CaCdSn in #189 by r2SCAN (remark: doubtful: it includes the strain energy of another functional's geometry) => E$_{form}$ -0.56 eV/atom
rutile vanadium dioxide by PBEsol => volume 9.7 A^3/atom; vs measured: volume = 9.77 Å³/atom (diffraction)
Cd2SeTe in R3m, -1% biaxial strain in the (0001) plane by HSE06@PBE => calculated energy gap 0.77 eV
Cs$_{2}$CaH$_{2}$Cl$_{2}$ in #123 by SevenNet-l3i5+D3(BJ) (machine-learned potential) => wavenumber of the lowest-lying optical phonon at the Brillouin zone centre (negative if imaginary) 32.97 cm-1
SnSi3 in R3m, +1% uniaxial strain along [11-20] by PET-OMAD-S (machine-learned potential) => volume 23.4 A^3/atom
PdNiGeSi in #31, biaxial ε$_{∥}$ = +3%, (001) plane by PBE => lattice parameter a 3.581 Å, length of lattice vector b 5.702 Å, unit-cell parameter c 5.833 Å, ρ 7.414 g cm⁻³, average nearest-neighbor distance 2.407 Å, min. Pd–1NN distance 2.364 Å
tin telluride (SnTe) in #194 by SevenNet-l3i5 (machine-learned potential) (remark: doubtful: it includes the strain energy of another functional's geometry) => relative energy E$_{rel}$ (reference: Cmcm structure) 11.32 meV atom⁻¹
cubic tantalum carbide by PBEsol => average DOS within approximately ±0.2 eV of the Fermi level 0.311 states/eV per atom, avg. Fermi velocity v$_{F}$ 9.661 10⁵ m/s
Mg2HgZnO4 in Amm2 by MACE-MPA-0 (machine-learned potential) => E$_{form}$ -1.81 eV/atom
ordered ZnTe0.25S0.25Se0.5 in P3m1, trigonal, +2% biaxial strain in the (0001) plane, other dimensions held by r2SCAN (remark: doubtful) => energy relative to the unstrained structure 8.160 meV atom⁻¹
GaAlP$_{2}$ in #156, +1% uniaxial deformation along [0001], cell otherwise fixed by GLLB-SC => hole eff. mass (directional harmonic avg.) 0.357 m₀
PbTaTe3 in P63/mmc, at 1 GPa by PBEsol => calculated energy gap 0.00 eV
TiSnS$_{4}$ in #119 by HSE06 => calculated energy gap 1.30 eV
GaAlN2 in P3m1, at 2.5 GPa by PBEsol => calculated minimum direct band gap 2.814 eV
MoWS$_{2}$Se$_{2}$ in #187 by rSCAN => hole eff. mass (directional harmonic avg.) 0.720 m₀
InB$_{3}$N$_{4}$ in #12, keeping the GaB$_{3}$N$_{4}$ lattice by rev-vdW-DF2 => average DOS within approximately ±0.4 eV of the Fermi level 0.112 states/eV per atom
GeSi$_{4}$ in #160, biaxial ε$_{∥}$ = -1.5%, (0001) plane by PET-MAD-S 1.6 (machine-learned potential) => volume 20.2 A^3/atom
Hg$_{6}$S$_{2}$Se$_{3}$Te in #156 by Stillinger-Weber (force field) => G$_{VRH}$ 18.32 GPa, Young's modulus (Voigt–Reuss–Hill average) 49.33 GPa, C$_{11}$ 77.14 GPa, C$_{12}$ 42.10 GPa, C$_{13}$ 39.35 GPa, C$_{33}$ 85.96 GPa
delafossite PdCoO$_{2}$, biaxial ε$_{∥}$ = +2%, (0001) plane by PBE (remark: doubtful) => average DOS within approximately ±0.2 eV of the Fermi level 0.156 states/eV per atom
W$_{4}$S$_{5}$Se$_{3}$ in #6, biaxial ε$_{∥}$ = +1%, (001) plane by PBE+D3(BJ) => volume 18.6 A^3/atom
gamma′-trinickel aluminide by PBEsol => bulk modulus B 203 GPa; vs measured: bulk modulus = 173.9 GPa (single crystal)
TiWCo$_{6}$ in #123 by EAM (force field) (remark: without LO-TO splitting) => highest phonon wavenumber at q = 0 (without LO–TO splitting) 322 cm-1
TaWAs$_{2}$ in #25, uniaxial strain ε = -1.5% along [001] by PBEsol => lattice parameter a 3.358 Å, length of lattice vector b 3.414 Å, unit-cell parameter c 5.712 Å, ρ 13.05 g cm⁻³, average nearest-neighbor distance 2.565 Å, min. Ta–1NN distance 2.578 Å
gallium (Ga) in #220, biaxial ε$_{∥}$ = -1%, (111) plane by PET-OMAD-S (machine-learned potential) => energy relative to the unstrained structure -1.383 meV atom⁻¹, direction-averaged in-plane stress σ$_{ip}$ (positive for tension) 0.207 GPa
marcasite-type ruthenium diarsenide in #58, +2.4% biaxial (001) strain at constant perpendicular cell length by PBEsol => energy relative to the unstrained structure 25.61 meV atom⁻¹, direction-averaged in-plane stress σ$_{ip}$ (positive for tension) 9.954 GPa
δ-titanium hydride in #225, -2.25% biaxial (110) strain at constant perpendicular cell length by PBE => average DOS within approximately ±0.2 eV of the Fermi level 0.530 states/eV per atom, avg. Fermi velocity v$_{F}$ 1.989 10⁵ m/s, energy relative to the unstrained structure 6.289 meV atom⁻¹, direction-averaged in-plane stress σ$_{ip}$ (positive for tension) -6.830 GPa
2H-CuScO2 in P63/mmc by PBEsol => volume 12.6 A^3/atom; vs measured: volume = 12.77 Å³/atom (100 K, diffraction)
GeTiO$_{4}$ in #113 by PBE => hole eff. mass (directional harmonic avg.) 1.773 m₀
strontium hexaboride (SrB$_{6}$) in #221, keeping the LaB$_{6}$ lattice by PBEsol => bulk modulus B 172 GPa
In$_{5}$PAs$_{4}$ in #119, biaxial ε$_{∥}$ = +4.5%, (001) plane by r2SCAN+D3(BJ) => volume 28.5 A^3/atom
In12P6As3BiSb2 in P1 by PBEsol => volume 28.5 A^3/atom
Bi$_{2}$Te$_{2}$S, freestanding sheet, biaxial in-plane strain ε = +2% by PBE+D4 => ionization potential 5.59 eV